{"formula": "CaLaCrMoO6", "sg": "No. 7", "xc": "HSE06 hybrid DFT", "maximum on-site magnetic moment [μB]": 2.36, "saturation magnetization [T]": 0.10, "energetic preference for ferromagnetism over the lowest-lying alternative ordering [meV per magnetic atom]": -66}
{"formula": "Pt15IrSe16", "sg": "Fmmm", "xc": "r2SCAN meta-GGA", "maximum on-site magnetic moment [μB]": 0.56, "saturation magnetization [T]": 0.00, "energetic preference for ferromagnetism over the lowest-lying alternative ordering [meV per magnetic atom]": -1}
{"formula": "Co3O4", "sg": "Fd-3m", "xc": "r2SCAN meta-GGA", "maximum on-site magnetic moment [μB]": 2.34, "saturation magnetization [T]": 0.00, "energetic preference for ferromagnetism over the lowest-lying alternative ordering [meV per magnetic atom]": -22, "lab value": "ordered moment 3.02 μB (normal spinel, for Co)"}
{"formula": "Sm2CoC", "sg": "No. 71", "xc": "r2SCAN meta-GGA", "remark": "4f moments left out", "maximum on-site magnetic moment [μB]": 1.11, "saturation magnetization [T]": 0.00, "absolute value of the spin polarization at E_F [%]": 0.00, "energetic preference for ferromagnetism over the lowest-lying alternative ordering [meV per magnetic atom]": -48}
{"formula": "Mo4FeB3", "sg": "I4/mcm", "xc": "r2SCAN meta-GGA", "maximum on-site magnetic moment [μB]": 2.31, "saturation magnetization [T]": 0.00, "absolute value of the spin polarization at E_F [%]": 0.00, "energetic preference for ferromagnetism over the lowest-lying alternative ordering [meV per magnetic atom]": -29}
{"formula": "Ca3V2O7", "sg": "No. 36", "xc": "r²SCAN+U", "maximum on-site magnetic moment [μB]": 0.77}
{"formula": "K24Ag7MgF48", "sg": "P-1", "xc": "r2SCAN meta-GGA", "remark": "the magnetic order is undecided", "maximum on-site magnetic moment [μB]": 0.93, "saturation magnetization [T]": 0.12, "absolute value of the spin polarization at E_F [%]": 100, "energetic preference for ferromagnetism over the lowest-lying alternative ordering [meV per magnetic atom]": 0.0}
{"formula": "Ba8Nb7WO28", "sg": "No. 1", "xc": "r2SCAN meta-GGA", "remark": "the magnetic order is undecided", "maximum on-site magnetic moment [μB]": 0.24, "saturation magnetization [T]": 0.01}
{"formula": "Ba3La8EuF32", "sg": "No. 1", "xc": "PBE0", "remark": "the magnetic order is undecided", "maximum on-site magnetic moment [μB]": 6.82, "saturation magnetization [T]": 0.13}
{"formula": "VFe4", "sg": "No. 69", "xc": "r2SCAN meta-GGA", "maximum on-site magnetic moment [μB]": 2.75, "saturation magnetization [T]": 0.00, "absolute value of the spin polarization at E_F [%]": 0.00, "energetic preference for ferromagnetism over the lowest-lying alternative ordering [meV per magnetic atom]": -10}
{"formula": "Ag16CuIn15Te24Se8", "sg": "No. 1", "xc": "r²SCAN+rVV10", "remark": "the magnetic order is undecided", "maximum on-site magnetic moment [μB]": 0.10, "saturation magnetization [T]": 0.00, "absolute value of the spin polarization at E_F [%]": 5}
{"formula": "La2Mn6CrRh7O24", "sg": "No. 148", "xc": "HSE06 hybrid DFT", "remark": "the magnetic order is undecided", "maximum on-site magnetic moment [μB]": 3.32, "saturation magnetization [T]": 0.08, "energetic preference for ferromagnetism over the lowest-lying alternative ordering [meV per magnetic atom]": -9}
{"formula": "TiNbBe4", "sg": "No. 216", "xc": "r2SCAN meta-GGA", "remark": "the magnetic order is undecided", "maximum on-site magnetic moment [μB]": 0.82, "saturation magnetization [T]": 0.00, "absolute value of the spin polarization at E_F [%]": 0.00, "energetic preference for ferromagnetism over the lowest-lying alternative ordering [meV per magnetic atom]": -1}
{"formula": "Ga15CrSi16O48", "sg": "No. 8", "xc": "r2SCAN meta-GGA", "remark": "the magnetic order is undecided", "maximum on-site magnetic moment [μB]": 2.41, "saturation magnetization [T]": 0.04, "energetic preference for ferromagnetism over the lowest-lying alternative ordering [meV per magnetic atom]": 0.0}
{"formula": "cubic AlV2O4", "xc": "r2SCAN meta-GGA", "maximum on-site magnetic moment [μB]": 1.77, "saturation magnetization [T]": 0.00, "absolute value of the spin polarization at E_F [%]": 0.00, "energetic preference for ferromagnetism over the lowest-lying alternative ordering [meV per magnetic atom]": -218}
{"formula": "Li32Ta31WO64", "sg": "No. 8", "xc": "r2SCAN meta-GGA", "remark": "the magnetic order is undecided", "maximum on-site magnetic moment [μB]": 0.40, "saturation magnetization [T]": 0.01}
{"formula": "cubic perovskite SrMnO3", "xc": "r2SCAN meta-GGA", "maximum on-site magnetic moment [μB]": 2.39, "saturation magnetization [T]": 0.00, "energetic preference for ferromagnetism over the lowest-lying alternative ordering [meV per magnetic atom]": -107, "lab value": "ordered moment 2.6 μB (for Mn, 77 K, neutron diffraction)"}
{"formula": "Be15VS16", "sg": "No. 160", "xc": "r2SCAN meta-GGA", "remark": "the magnetic order is undecided", "maximum on-site magnetic moment [μB]": 2.19, "saturation magnetization [T]": 0.07, "energetic preference for ferromagnetism over the lowest-lying alternative ordering [meV per magnetic atom]": 0.0}
{"formula": "ScHf", "sg": "P-6m2", "xc": "r2SCAN meta-GGA", "remark": "the magnetic order is undecided", "maximum on-site magnetic moment [μB]": 0.11, "saturation magnetization [T]": 0.05, "absolute value of the spin polarization at E_F [%]": 1, "energetic preference for ferromagnetism over the lowest-lying alternative ordering [meV per magnetic atom]": 2}
{"formula": "AgMg15Si16O48", "sg": "No. 35", "xc": "HSEsol", "remark": "the magnetic order is undecided", "maximum on-site magnetic moment [μB]": 0.48, "saturation magnetization [T]": 0.02}
{"formula": "MnTa4C2S4", "sg": "No. 166", "xc": "r²SCAN+rVV10", "remark": "the magnetic order is undecided", "maximum on-site magnetic moment [μB]": 3.88, "saturation magnetization [T]": 0.00, "absolute value of the spin polarization at E_F [%]": 0.00, "energetic preference for ferromagnetism over the lowest-lying alternative ordering [meV per magnetic atom]": -1}
{"formula": "Sm2Co15Ga2", "sg": "No. 166", "xc": "r2SCAN meta-GGA", "remark": "4f moments left out", "maximum on-site magnetic moment [μB]": 1.84, "saturation magnetization [T]": 1.12, "absolute value of the spin polarization at E_F [%]": 51, "energetic preference for ferromagnetism over the lowest-lying alternative ordering [meV per magnetic atom]": 127}
{"formula": "MnNi12Sb3", "sg": "No. 123", "xc": "r2SCAN meta-GGA", "remark": "the magnetic order is undecided", "maximum on-site magnetic moment [μB]": 3.66, "saturation magnetization [T]": 0.39, "absolute value of the spin polarization at E_F [%]": 12, "energetic preference for ferromagnetism over the lowest-lying alternative ordering [meV per magnetic atom]": 3}
{"formula": "Ba8Cr7SbF40", "sg": "No. 1", "xc": "r²SCAN+U", "remark": "the magnetic order is undecided", "maximum on-site magnetic moment [μB]": 2.38, "saturation magnetization [T]": 0.04, "energetic preference for ferromagnetism over the lowest-lying alternative ordering [meV per magnetic atom]": -1}
{"formula": "CaVSi4O11", "sg": "No. 33", "xc": "r²SCAN+U", "remark": "the magnetic order is undecided", "maximum on-site magnetic moment [μB]": 0.71, "saturation magnetization [T]": 0.00, "energetic preference for ferromagnetism over the lowest-lying alternative ordering [meV per magnetic atom]": 0.0}
{"formula": "Al2VO5", "sg": "Cmcm", "xc": "r²SCAN+U+rVV10", "remark": "the magnetic order is undecided", "maximum on-site magnetic moment [μB]": 0.78, "saturation magnetization [T]": 0.15, "energetic preference for ferromagnetism over the lowest-lying alternative ordering [meV per magnetic atom]": 1}
{"formula": "MoSb7As24Te48", "sg": "Cm", "xc": "r²SCAN+rVV10", "remark": "the magnetic order is undecided", "maximum on-site magnetic moment [μB]": 2.11, "saturation magnetization [T]": 0.01, "energetic preference for ferromagnetism over the lowest-lying alternative ordering [meV per magnetic atom]": 0.0}
{"formula": "Mn5SiB2", "sg": "No. 140", "xc": "r2SCAN meta-GGA", "maximum on-site magnetic moment [μB]": 2.39, "saturation magnetization [T]": 1.39, "absolute value of the spin polarization at E_F [%]": 45, "energetic preference for ferromagnetism over the lowest-lying alternative ordering [meV per magnetic atom]": 56, "lab value": "saturation moment per atom 0.7662 μB (polycrystal, 5 K, SQUID magnetometry)"}
{"formula": "V3O5", "sg": "P2/c", "xc": "r²SCAN+U+rVV10", "maximum on-site magnetic moment [μB]": 1.52, "saturation magnetization [T]": 0.71, "energetic preference for ferromagnetism over the lowest-lying alternative ordering [meV per magnetic atom]": 9, "lab value": "ordered moment 1.28 μB (for V, the largest among four V sites, at 1.5 K, by neutron diffraction, on a powder)"}
{"formula": "Cu2MnTe2", "sg": "No. 166", "xc": "r2SCAN meta-GGA", "maximum on-site magnetic moment [μB]": 4.28, "saturation magnetization [T]": 0.00, "energetic preference for ferromagnetism over the lowest-lying alternative ordering [meV per magnetic atom]": -38}
{"formula": "ZnFeSi2O6", "sg": "No. 15", "xc": "r²SCAN+rVV10", "remark": "the magnetic order is undecided", "maximum on-site magnetic moment [μB]": 3.46, "saturation magnetization [T]": 0.43, "energetic preference for ferromagnetism over the lowest-lying alternative ordering [meV per magnetic atom]": -2}
{"formula": "In17CrMo3O36", "sg": "No. 1", "xc": "r2SCAN meta-GGA", "remark": "the magnetic order is undecided", "maximum on-site magnetic moment [μB]": 2.34, "saturation magnetization [T]": 0.05, "energetic preference for ferromagnetism over the lowest-lying alternative ordering [meV per magnetic atom]": 0.0}